Simulation summary

When MnTiO3 (R3c) (+3% biaxial strain in the (0001) plane, other dimensions held) is calculated with DFT-r2SCAN, the calculated lowest direct bandgap is 1.924 eV.
We ran DFT-PBEsol on VAlO4 (P-421m, no. 113) and found that its atomic volume is 9.6 Å³ per atom.
When AlGaN2 (Pm, no. 6) is calculated with PBE+D3(BJ), the calculated bandgap is 2.58 eV.
We ran PET-MAD-S 1.6 (machine-learned potential) on In3Cu5O4 (Pm) (at 4 GPa) and found that its atomic volume is 14.1 Å³ per atom.
When CuGeAlAs2 (Pmmm, no. 47) is calculated with SevenNet-l3i5 (machine-learned potential), the ΔEf is 0.19 eV per atom.
When W3NbSe6Te2 (Pm, no. 6) (-0.8% [010] uniaxial strain) is calculated with PBE+D3(BJ), the strain energy per atom is 0.777 meV atom⁻¹ and the uniaxial stress (+ tensile, − compressive) is -1.345 GPa.
When AlInSc2N4 (C2/m, no. 12) (+1.6% [100] uniaxial strain) is calculated with DFT-PBEsol, the lowest zone-center optical phonon frequency (negative if imaginary) is 144.6 1/cm.
When a two-dimensional structure of MoSe2 is calculated with DFT-PBEsol, the ionisation energy is 5.36 eV.
We ran rSCAN on PbAl2ZrO6 (I-42m) and found that its effective mass of electrons is 0.97 m₀.
We ran WC on D022 Al3Ti (I4/mmm, no. 139) and found that its electronic DOS in a window of about ±0.2 eV centered on the Fermi energy is 0.447 states/eV per atom and its Fermi velocity averaged over the Fermi surface is 4.534 10⁵ m/s.
We ran rev-vdW-DF2 on ReSnSe4 (P-6m2, no. 187) (ε_biax = +0.8% in the (0001) plane) and found that its strain along the (0001) plane normal is -0.701 %.
When Heusler SnFeCo2 is calculated with WC, the maximum local spin moment is 2.730 Bohr magnetons.
When Li2CuSb (F-43m) (-1% biaxial strain in the (001) plane) is calculated with revPBE (remark: without LO-TO splitting), the highest-frequency Γ mode without LO–TO splitting is 347 1/cm.
When WCs4TeO6 (P3, no. 143) is calculated with B3LYP, the calculated bandgap is 3.86 eV.
We ran DFT-PBE on Sn4CoY (Cmmm, no. 65) and found that its magnetization M is 0.00 μB per atom.
When WSnO5 (Pmm2, no. 25) is calculated with HSE06@PBE, the calculated bandgap is 2.69 eV.
When PtCo (P63/mmc, no. 194) is calculated with DFT-r2SCAN, the ΔEf is -0.07 eV per atom. Measurements on PtCo (P4/mmm) find a formation enthalpy of -25 kJ/mol (thermochemical compilation).
When S2MoO9 (P-3m1, no. 164) is calculated with SCAN (remark: doubtful: it includes the strain energy of another functional's geometry), the ΔEf is -0.79 eV per atom.
When LuSi2TaO8 (I-4, no. 82) is calculated with DFT-PBE, the atomic volume is 9.9 Å³ per atom.
We ran DFT-PBEsol on HgPb2Se3 (Immm, no. 71) (remark: doubtful) and found that its electronic DOS in a window of about ±0.2 eV centered on the Fermi energy is 0.119 states/eV per atom.
When PdAs2 (Pa-3, no. 205) is calculated with MACE-MPA-0 (machine-learned potential) (remark: without LO-TO splitting), the highest-frequency Γ mode without LO–TO splitting is 237 1/cm.
When GaAl7CaBa (P2, no. 3) (ε_biax = +2% in the (010) plane) is calculated with SevenNet-l3i5 (machine-learned potential), the strain energy per atom is 3.858 meV atom⁻¹ and the average in-plane stress (σxx + σyy)/2 (tensile > 0) is 1.361 GPa.
When rock-salt LaS is calculated with DFT-PBE, the electronic DOS in a window of about ±0.4 eV centered on the Fermi energy is 0.533 states/eV per atom.
When Au2LaSi2 (I4/mmm, no. 139) (using the LaMn2Si2 cell parameters) is calculated with DFT-PBE, the electronic DOS in a window of about ±0.2 eV centered on the Fermi energy is 0.206 states/eV per atom.
We ran PET-MAD-S 1.6 (machine-learned potential) on AlCuAg2 (P3m1, no. 156) (+0.8% [11-20] uniaxial strain) and found that its strain energy per atom is 0.319 meV atom⁻¹ and its uniaxial stress (+ tensile, − compressive) is 0.796 GPa.
When a two-dimensional structure of ZrTe5 (biaxial strain ε∥ = +0.8%) is calculated with DFT-r2SCAN, the WF is 4.52 eV.
We ran DFT-r2SCAN on a two-dimensional structure of ReSTe and found that its electronic DOS in a window of about ±0.2 eV centered on the Fermi energy is 0.734 states/eV per atom.
We ran DFT-PBE on AsAlO3 (R3m, no. 160) (external pressure of 6 GPa) and found that its relative change in volume ΔV/V0 is -5.269 %.
We ran DFT-PBEsol on TiTaCN (P4/mmm, no. 123) and found that its atomic volume is 10.2 Å³ per atom.
When K5RbBr6 (C2/m, no. 12) is calculated with DFT-PBE (remark: doubtful: it includes the strain energy of another functional's geometry), the ΔEf is -1.83 eV per atom.
We ran DFT-PBE on β-AlCo (using the CoGa cell parameters) and found that its electronic DOS in a window of about ±0.2 eV centered on the Fermi energy is 0.480 states/eV per atom, its Fermi velocity averaged over the Fermi surface is 3.039 10⁵ m/s and its maximum local spin moment is 0.000 Bohr magnetons.
When anatase-type SnO2 (-2% [110] uniaxial strain) is calculated with DFT-PBEsol (remark: without LO-TO splitting), the highest-frequency Γ mode without LO–TO splitting is 737 1/cm. Measurements on unstrained SnO2 (rutile, P42/mnm) find a highest zone-centre phonon of 776 cm⁻¹ (single crystal, B2g, Raman).